Within PET-OMAD-S (machine-learned potential), AlGa₂InAs₄ [I4̄2m] is found to have a mean atomic volume of 24.1 Å³ per atom.

GeSi7 [R3m] was studied in PET-OMAD-S (machine-learned potential), where its mean atomic volume equals 20.3 Å³ per atom.

fluorite-type CoSi₂ [Fm3̄m] was studied in RPBE, where its mean atomic volume equals 13.0 Å³ per atom. In the lab, CoSi2 (Fm-3m) shows a volume of 12.87 Å³/atom (diffraction).

Within DFT (LDA), Si2N2O [Cmc21] (at 12 GPa) is found to have a mean atomic volume of 10.4 Å³ per atom. In experiments on Si2N2O (Cmc21) at ambient pressure, the volume is 11.81 Å³/atom (diffraction).

Within DFT-r2SCAN, hcp Cd (+0.8% axial strain in the [0001] direction) is found to have a mean atomic volume of 22.2 Å³ per atom. As measured, unstrained Cd (P63/mmc) has a volume of 21.59 Å³/atom (diffraction).

Within DFT-PBEsol, Ca₄Te₃Se [Pm3̄m] is found to have a mean atomic volume of 29.8 Å³ per atom.

hexagonal MoP was studied in DFT-PBE, where its mean atomic volume equals 14.5 Å³ per atom. As measured, it has a volume of 14.35 Å³/atom (diffraction).

C11b CuHf₂ was studied in DFT (LDA), where its mean atomic volume equals 17.4 Å³ per atom. Experimentally, CuHf2 (I4/mmm) has a volume of 18.64 Å³/atom (diffraction).

Hg [P6/mmm] was studied in DFT-r2SCAN, where its mean atomic volume equals 27.1 Å³ per atom. Experimentally, Hg (P21/c) has a volume of 45.13 Å³/atom (diffraction).

InGaAl2N4 [I-42m] was studied in DFT-PBEsol, where its mean atomic volume equals 11.8 Å³ per atom.

Within DFT (LDA), CdZn₃O₄ [Pm3̄m] is found to have a mean atomic volume of 10.3 Å³ per atom.

Within PET-OMat-S+D3(BJ) (machine-learned potential), half-Heusler ScNiSb [F-43m] is found to have a mean atomic volume of 18.2 Å³ per atom.